DFT results

(100) tetragonal Sc₅Se₄S surface (space group I4/m, No. 87), 8.5 Å film by r²SCAN -> work function 2.85 eV
(101̄0) trigonal Ba₂TiMnSe₆ surface (space group P3̄m1, No. 164), 18.0 Å film by r²SCAN (remark: not the ground state) -> work function 4.15 eV
(010) monoclinic Y₆BSe₃S₂ surface (space group C2/m, No. 12), 11.7 Å film by MVS -> work function 2.33 eV
(112̄0) trigonal HfNi₂As₂ surface (space group P3̄m1, No. 164), 7.9 Å film by HSE -> work function 4.67 eV
GdPdSb, (10-10) film, about 8 Å thick, with Au for the outermost Pd by HSE03 -> work function 4.65 eV
(100) tetragonal SrRuSn₃ surface (space group I4mm, No. 107), 7.2 Å film by HSE -> work function 3.92 eV
Pt4NiAg (space group P4/mmm), (110) surface, 3.9 Å film by BEEF-vdW -> work function 5.62 eV
IrCo2Ni2Al5 (space group P4mm), (110) surface, 8.2 Å film by GGA-PBEsol -> work function 4.93 eV
(101̄1) hexagonal VB₂ surface, 15.6 Å film by HSE -> work function 4.56 eV; vs experiment: VB2 (P6/mmm): work function 3.95 eV (thermionic emission)
Ru2Si, (010) film, about 8 Å thick by HSE12 -> work function 4.84 eV
(110) cubic Mn₂CoSb surface (space group F4̄3m, No. 216), 4.2 Å film by LDA -> work function 4.21 eV
(101) tetragonal Cs₂Ga₃ surface (space group I4/mmm, No. 139), 17.3 Å film by BLYP -> work function 0.43 eV
(112̄0) rhombohedral Ti₂Ta₂Ru₃Cu surface (space group R3m, No. 160), 6.6 Å film by HSE -> work function 4.54 eV
TaPdZn2 (space group P4/mmm), (110) surface, 10.1 Å film by HSE12 -> work function 4.47 eV
(110) tetragonal Pd₃NiCu₂ surface (space group P4/mmm, No. 123), 6.2 Å film by GGA-PBEsol -> work function 5.10 eV
CuSnSb (space group F-43m), (110) surface, 6.9 Å film by r2SCAN+SOC -> work function 4.35 eV
Fe2AgAl3 (space group P4/mmm), (101) surface, 10.9 Å film by GGA-PBEsol -> work function 4.21 eV
(112̄0) hexagonal Co₅Cu surface (space group P6̄m2, No. 187), 7.4 Å film by HSE (remark: doubtful: the run may have ended in a false, metastable or unconverged electronic or spin state) -> work function 4.30 eV
(101̄0) hexagonal IrNi₅ surface (space group P6̄2m, No. 189), 11.3 Å film by r²SCAN -> work function 4.37 eV
(100) orthorhombic ScGe₂ surface (space group Cmcm, No. 63), 7.7 Å film by BEEF-vdW -> work function 3.50 eV
ZrSnTeS₃, sheet by r²SCAN (remark: doubtful) -> work function 5.66 eV
(001) triclinic RuP₃ surface (space group P1̄, No. 2), 3.6 Å film by r2SCAN+D3(BJ) -> work function 5.20 eV
(100) orthorhombic PdAu surface (space group Pmma, No. 51), 9.3 Å film by HSE (remark: doubtful: the k-mesh, or the interpolation on it, may be too coarse) -> work function 5.31 eV
(101̄0) hexagonal Eu surface (space group P6₃/mmc, No. 194), 9.9 Å film by r²SCAN -> work function 2.95 eV; vs experiment: Eu (bcc, Im-3m): work function 2.5 eV (photoemission)